DFT results

Ba2GaTaO6 (Fm-3m) | HSE06 | theoretical minimum vertical gap between the valence and conduction bands 5.53 eV
K2NaCuF6 (Fm-3m) | HSE06 | theoretical minimum vertical gap between the valence and conduction bands 4.21 eV
LuTiGe (P4/nmm) | r2SCAN | mean atomic volume 20 A^3/atom
Na2RhH2 (I4/mmm) | rev-vdW-DF2 | net magnetization 0.0 μB per atom
AgBSeS (I212121) | r2SCANh | theoretical energy gap 2.7 eV
PrSiB3 (I-4m2), no spin | PBE | shear modulus G 84 GPa | Young's modulus 209 GPa
MgCN2 (R-3m), nonmagnetic calculation | r2SCAN+rVV10 | bulk modulus K 109 GPa
C14 YMg2 (P63/mmc) | r2SCAN | shear modulus G 27 GPa | Young's modulus 68 GPa
BaNd2ZnS5 (I4/mcm) | r2SCAN (remark: 4f levels left out) | theoretical energy gap 1.6 eV
LiSbO3 (C2/m) | r2SCAN+U | heat of formation -1.9 eV per atom
SrPb2F6 (P-62m) | HSE06 | heat of formation -2.9 eV per atom
Cs2MgSiTe4 (I-42m) | HSE06 | theoretical minimum vertical gap between the valence and conduction bands 2.44 eV
ScRe4Al8 (I4/mmm) | r2SCAN | net magnetization 0.0 μB per atom
Er3Au3Sb4 (I-43d) | DD-r2SCANH (remark: 4f levels left out) | theoretical energy gap 0.9 eV
Li3MnFe2F12 (P21/c) | a test of r2SCAN+U's magnetic order (no splitting calculated) | average altermagnetic spin splitting (HSE06) 0.000 eV
NaHClF (Ima2) | r2SCAN | heat of formation -1.8 eV per atom
Na3TlO2 (Pnma) | r2SCAN | net magnetization 0.0 μB per atom
BiAuF6 (C2/c) | r2SCAN | heat of formation -1.9 eV per atom
Y(OH)Se·H2O (Pmm2) | r2SCAN+rVV10 | heat of formation -1.7 eV per atom
SmAsO4 (I41/amd) | r2SCAN (remark: 4f levels left out) | theoretical minimum vertical gap between the valence and conduction bands 4.76 eV
NdFe4Sb12 skutterudite | r2SCAN (remark: 4f moments left out) | maximum local magnetic moment 1.24 Bohr magnetons | net magnetization 0.00 T | magnitude of the spin polarization at the Fermi level 0.0 % | magnetic energy difference ΔE = E_other − EFM (lowest-energy other order) -28 meV per magnetic atom [lab value: ordered moment = 2.04 μB (polycrystal, for Nd, about 28% Nd deficiency, neutron diffraction)]
3R-MoTe2 | r2SCAN+D4 | mean atomic volume 26 A^3/atom [lab value: MoTe2 (P63/mmc): volume = 24.96 Å³/atom (diffraction)]
CaBe(BH4)4 (P-4) | r2SCAN+rVV10 | heat of formation -0.2 eV per atom
MoP2O7 (C2) | r2SCAN+U | theoretical density 3.71 g/cm3 | decomposition energy (negative if stable) 20 meV atom⁻¹